{"compound": "Y4CdAs4S", "space_group": "R3m", "method": "PET-OMat-S+D3(BJ) (machine-learned potential)", "volume [Å³ per atom]": 31.5}
{"compound": "MoWN2", "space_group": "Imm2", "method": "GGA-PBEsol", "density of states within about 0.2 eV of the Fermi level [states/eV per atom]": 0.527, "mean Fermi velocity [10⁵ m/s]": 5.855}
{"compound": "monoclinic Y2O3", "space_group": "C2/m", "lab value": "Y2O3 (Ia-3): formation enthalpy -1905.3 kJ/mol (298 K)", "method": "GGA-PBE", "remark": "doubtful: it includes the strain energy of another functional's geometry", "formation energy [eV per atom]": -3.55}
{"compound": "Al4PSb3", "space_group": "Pmm2, #25", "system": "+2% biaxial strain in the (001) plane", "method": "GGA-PBE", "energy relative to the unstrained cell [meV/atom]": 5.954, "mean in-plane stress, positive in tension [GPa]": 1.683}
{"compound": "FeCoGa2", "space_group": "Pmc21", "method": "SevenNet-0 (machine-learned potential)", "lowest optical phonon at the zone centre (negative if imaginary) [cm⁻¹]": 66.09}
{"compound": "Mo2Ni", "space_group": "I4/mmm, #139", "system": "on the lattice of TiMo2", "method": "LDA", "density of states within about 0.2 eV of the Fermi level [states/eV per atom]": 1.579}
{"compound": "HfO9Sr3Ti2", "space_group": "P4/mmm, #123", "system": "at 2.5 GPa", "method": "vdW-DF", "hole mass (harmonic mean over directions) [m_e]": 1.287}
{"compound": "Co7Ir3", "space_group": "P3m1, #156", "system": "at 10 GPa", "method": "r2SCAN+rVV10", "net magnetic moment [μB per atom]": 1.35}
{"compound": "BaHf2O6Pb", "space_group": "P4/mmm, #123", "system": "-1% biaxial strain in the (001) plane", "method": "LDA", "remark": "doubtful", "hole mass (harmonic mean over directions) [m_e]": 1.485}
{"compound": "cubic cadmium sulfide", "space_group": "F-43m, #216", "system": "at 4 GPa", "lab value": "CdS (P63mc) at ambient pressure: static permittivity 9.3", "method": "GGA-PBEsol", "remark": "doubtful", "static dielectric constant": 9.3}
{"compound": "CrGe3La", "space_group": "P6_3/mmc, #194", "system": "-3% biaxial strain in the (0001) plane", "lab value": "unstrained CrGe3La (hexagonal BaNiO3-type, P63/mmc): ordered moment 1.22 μB (for Cr, neutron diffraction)", "method": "r2SCAN+rVV10", "density of states within about 0.2 eV of the Fermi level [states/eV per atom]": 0.367, "spin polarisation near the Fermi level [%]": 40.71, "largest spin moment on one atom [μB]": 2.399}
{"compound": "Ba2Na2CS", "space_group": "P-6m2", "method": "PET-MAD-S 1.6 (machine-learned potential)", "shear modulus (Hill average) [GPa]": 13.81, "Young's modulus (Hill average) [GPa]": 36.54, "elastic constant C11 [GPa]": 59.36, "elastic constant C12 [GPa]": 46.52, "elastic constant C13 [GPa]": 13.50, "elastic constant C33 [GPa]": 53.62}